GGA-PBEsol run on skutterudite cobalt triphosphide, zinc replacing cobalt (ZnCo), 25% Zn doping finished: lattice constant a = 7.775 Å, mean distance from the doped site to its 6 nearest neighbours = 2.409 Å, change in volume per atom = 5.430 %
LDA run on CaBi₂, (001) film, ≈9-Å-thick layer finished: work function = 3.9 eV
GGA-PBE run on NiCoSi4 (space group R-3m), Cu substituting for Ni, 1 in 4 finished: lattice constant a = 3.820 Å, lattice constant c = 18.76 Å, mean distance from the doped site to its 8 nearest neighbours = 2.406 Å, change in volume per atom = 1.370 %
r²SCAN run on ordered BaZr₀.₅Ti₀.₅O₃ (space group Fm-3m) finished: calculated band gap = 2.8 eV [measured: BaZr0.5Ti0.5O3 (alloy, Pm-3m): band gap = 3.3 eV (diffuse reflectance)]